DFT results

[r²SCAN+rVV10] ScPSe3S in P-1: 3d orbital population per Sc atom (occupied states) = 1.6, barycentre of the filled part of the Sc 3d band referenced to the valence band edge Ev = -2.36 eV, 3p orbital population per P atom (occupied states) = 2.9, 4p orbital population per Se atom (occupied states) = 4.4, barycentre of the filled part of the Se 4p band referenced to the valence band edge Ev = -2.42 eV, 3p orbital population per S atom (occupied states) = 4.6
[r²SCAN+U] monoclinic Rb2KPuCl6 in P21/c: total magnetic moment per atom = 0.50 μB/atom
[r²SCAN shifted to the HSE06 gap] trigonal AgAsSeO6 in P312: n∞ = 2.00, electronic dielectric constant = 3.99, index of refraction n for 589 nm light = 2.08, Δn(λ → ∞) = 0.043, birefringence at 589 nm = 0.047, threshold energy for direct absorption of 1 per micrometer = 2.82 eV
[r2SCAN] orthorhombic BaCrO4 in Pnma: mean atomic volume = 15.4 Å3/atom; vs observed: volume = 15.38 Å³/atom (diffraction)
[r2SCAN] monoclinic NaAg5Cl6 in C2/m: formation energy relative to the convex hull = 2 meV/atom, atomization energy per atom = 2.82 eV per atom, ρ = 5.00 g/cc
[r2SCAN] LaYCu2GeSi in P3m1: mean atomic volume = 20.2 Å3/atom
[r²SCAN+rVV10] orthorhombic BaLaPdSe3 in Cmcm: ε2^inter(0.5 eV) = 15, ε2^inter(0.75 eV) = 7.4, ε2^inter(1 eV) = 1.2, ε2^inter(1.25 eV) = 1.7, ε2^inter(1.5 eV) = 2.0, ε2^inter(2 eV) = 2.1
[r2SCAN] tetragonal TbIr4B4 in P42/n: shortest B–B distance = 1.84 angstrom, Ir–B nearest-neighbor distance = 2.08 angstrom, Tb–B nearest-neighbor distance = 2.87 angstrom